{"formula": "Hf1 N3 Ti1 Zr1", "sg": "I4mm", "xc": "RPBE", "remark": "doubtful: it includes the strain energy of another functional's geometry", "formation enthalpy [eV/atom]": -1.71}
{"formula": "Cu1 Ge1 P2", "sg": "I-42d", "xc": "DFT-PBE", "remark": "doubtful: it includes the strain energy of another functional's geometry", "formation enthalpy [eV/atom]": -0.04}
{"formula": "luzonite Al0.25Ga0.75As", "sg": "P-43m", "xc": "DFT-PBE", "formation enthalpy [eV/atom]": -0.38}
{"formula": "PdAuInSb", "sg": "P3m1", "xc": "DFT (r2SCAN)", "formation enthalpy [eV/atom]": -0.35}
{"formula": "C2 Mo1 Ti1 V1", "sg": "R3m", "xc": "DFT (r2SCAN)", "formation enthalpy [eV/atom]": -0.60}
{"formula": "ZnSiN2", "sg": "P3m1", "xc": "DFT-PBEsol", "formation enthalpy [eV/atom]": -0.61}
{"formula": "C2 Ta1 W1", "sg": "Pmm2", "xc": "DFT-PBEsol", "formation enthalpy [eV/atom]": -0.24}
{"formula": "Cd1 Pb1 Se2", "sg": "R-3m", "xc": "TPSS", "remark": "doubtful: it includes the strain energy of another functional's geometry", "formation enthalpy [eV/atom]": -0.54}
{"formula": "TaVN", "sg": "P4/nmm", "xc": "RPBE", "formation enthalpy [eV/atom]": -0.88}
{"formula": "Al1 C1 Mo1 Ti1", "sg": "P63mc", "xc": "DFT-PBE", "remark": "doubtful: it includes the strain energy of another functional's geometry", "formation enthalpy [eV/atom]": -0.54}
{"formula": "Au2 Na1 Sb1", "sg": "Fm-3m", "xc": "SevenNet-l3i5 (machine-learned potential)", "formation enthalpy [eV/atom]": -0.21}
{"formula": "Al2 Ir1 Rh1", "sg": "P4/mmm", "xc": "RPBE", "formation enthalpy [eV/atom]": -0.99}
{"formula": "WNbSi4", "sg": "P4/mmm", "xc": "rSCAN", "remark": "doubtful: it includes the strain energy of another functional's geometry", "formation enthalpy [eV/atom]": -0.36}
{"formula": "C1 Nb1 W1", "sg": "P4/nmm", "xc": "SevenNet-0 (machine-learned potential)", "formation enthalpy [eV/atom]": -0.39}
{"formula": "C15 HfZn2", "sg": "Fd-3m", "xc": "DFT (r2SCAN)", "formation enthalpy [eV/atom]": -0.25}
{"formula": "La1 Zn5", "sg": "P6/mmm", "xc": "DFT-PBE", "formation enthalpy [eV/atom]": -0.34, "observed": "formation enthalpy -188.4 kJ/mol (powder, 298 K, solution calorimetry in liquid tin)"}
{"formula": "Ta1 W7", "sg": "P-4m2", "xc": "DFT-PBE", "formation enthalpy [eV/atom]": 0.06}
{"formula": "CaGeN2", "sg": "R-3m", "xc": "PET-OMat-S (machine-learned potential)", "formation enthalpy [eV/atom]": -0.26}
{"formula": "As1 Li2 P1 Zn2", "sg": "P-4m2", "case": "superlattice with 2/2 periodicity", "xc": "DFT (LDA)", "formation enthalpy [eV/atom]": -0.54}
{"formula": "Ga1 N2 Y1", "sg": "P-4m2", "xc": "PET-MAD-S 1.6 (machine-learned potential)", "formation enthalpy [eV/atom]": -1.01}
{"formula": "NbAlC", "sg": "P4/nmm", "xc": "DFT (r2SCAN)", "formation enthalpy [eV/atom]": -0.32}
{"formula": "Hf1 Pb1 Pd1", "sg": "F-43m", "xc": "DFT (LDA)", "formation enthalpy [eV/atom]": -0.54}
{"formula": "ordered Al0.5Ga0.5P", "sg": "R3m", "xc": "DFT (r2SCAN)", "formation enthalpy [eV/atom]": -0.63}
{"formula": "HfRuPdSi2", "sg": "I-4m2", "xc": "DFT-PBEsol", "formation enthalpy [eV/atom]": -0.75}